Within Stillinger-Weber (force field), Cd2ZnTe3 (Imm2) is found to have an average volume per atom of 32 Å³/atom.
Cu3Cl2Br (Immm) was studied in revPBE, where its average volume per atom equals 19 Å³/atom.
Within PET-OMat-S (machine-learned potential), FeAg3 (Pmm2) is found to have an average volume per atom of 17 Å³/atom.
Within PET-OMat-S (machine-learned potential), WMo6C7 (Cm) ((100) biaxial strain, ε = +2%) is found to have an average volume per atom of 11 Å³/atom.
Within DFT-PBE, LaH3 (Fm-3m) is found to have an average volume per atom of 11 Å³/atom.
Cd4Hg3SeTe6 (R3m) was studied in DFT-PBE, where its average volume per atom equals 36 Å³/atom.
CaMg2Bi2 (P-3m1) was studied in PET-MAD-S 1.6 (machine-learned potential), where its average volume per atom equals 30 Å³/atom. As measured, it has a volume of 29.57 Å³/atom (173 K, diffraction).
Within rev-vdW-DF2, h-BN (under uniaxial strain of +0.8% in the [11-20] direction) is found to have an average volume per atom of 9 Å³/atom. In the lab, unstrained BN (P63/mmc) shows a volume of 9.04 Å³/atom (diffraction).
Within PET-MAD-S 1.6 (machine-learned potential), FeNiP2Br2 (Pm) is found to have an average volume per atom of 17 Å³/atom.
Within rev-vdW-DF2, SrGeF2I2 (R-3m) is found to have an average volume per atom of 26 Å³/atom.
Within CHGNet 0.3.0 (machine-learned potential), Si2CGe (P3m1) (remark: doubtful: it relaxed to a cell whose proportions differ from the given one's by over 8%) is found to have an average volume per atom of 15 Å³/atom.
LuNbMo4 (F-43m) was studied in PET-OMat-S (machine-learned potential), where its average volume per atom equals 18 Å³/atom.
Within MACE-MPA-0 (machine-learned potential), YAl2BN4 (P3m1) is found to have an average volume per atom of 11 Å³/atom.
Within MACE-MPA-0 (machine-learned potential), tetragonal SrSi2 is found to have an average volume per atom of 23 Å³/atom. Measurements on it find a volume of 22.63 Å³/atom (diffraction).
W4S3Se5 (Cm) (Cm order with 55% unlike pairs) was studied in GFN1-xTB (tight binding), where its average volume per atom equals 18 Å³/atom.
Within SevenNet-l3i5 (machine-learned potential), Hf8C5 (R-3m) is found to have an average volume per atom of 16 Å³/atom.
YLuCl6 (P-6) was studied in DFT-PBEsol, where its average volume per atom equals 23 Å³/atom.
Bi2WO6 (Cmce) was studied in DFT-PBEsol, where its average volume per atom equals 13 Å³/atom. As measured, Bi2WO6 (Pca21) has a volume of 13.55 Å³/atom (diffraction).
Within rev-vdW-DF2, ordered MoS0.25Te1.75 (Cm) ((001) biaxial strain, ε = +1%) is found to have an average volume per atom of 25 Å³/atom.
Within DFT-PBE, ordered Hf0.5Ti0.5O2 (Cmmm) is found to have an average volume per atom of 12 Å³/atom.
CoFe2Ni (Pmm2) was studied in MACE-MPA-0 (machine-learned potential), where its average volume per atom equals 12 Å³/atom.
GeO2 (C2/c) ((001) biaxial strain, ε = +1.6%) was studied in DFT-PBE, where its average volume per atom equals 17 Å³/atom. Experiment gives unstrained GeO2 (P42/mnm) a volume of 9.26 Å³/atom (diffraction).
Ba2ZnWO6 (Fm-3m) (under uniaxial strain of +2.4% in the [110] direction) was studied in WC, where its average volume per atom equals 13 Å³/atom. In experiments on unstrained Ba2ZnWO6 (Fm-3m), the volume is 13.37 Å³/atom (diffraction).
CaZn3O4 (Amm2) was studied in MACE-MPA-0+D3(BJ) (machine-learned potential), where its average volume per atom equals 14 Å³/atom.
Within SevenNet-0 (machine-learned potential), Ta2NbN3 (Cm) ((001) biaxial strain, ε = -1%) is found to have an average volume per atom of 11 Å³/atom.
Within DFT-PBEsol, elpasolite Rb2KVF6 is found to have an average volume per atom of 17 Å³/atom. Experimentally, it has a volume of 17.36 Å³/atom (diffraction).
PbSnO2 (R3m) ((0001) biaxial strain, ε = +3%) was studied in PET-MAD-S 1.6 (machine-learned potential), where its average volume per atom equals 19 Å³/atom.
Co4GeAs (P-6m2) was studied in DFT-PBE, where its average volume per atom equals 12 Å³/atom.
Within PBE+U, Gd2Cu9Al (Cmmm) is found to have an average volume per atom of 16 Å³/atom.
Within SevenNet-l3i5 (machine-learned potential), Ca2TiSnO6 (P4/mmm) is found to have an average volume per atom of 13 Å³/atom.
Within DFT (r2SCAN), NiCu5 (C2/m) (-1% biaxial strain in the (001) plane) is found to have an average volume per atom of 11 Å³/atom.
SnC6 (P6/mmm) was studied in DFT-PBE, where its average volume per atom equals 17 Å³/atom.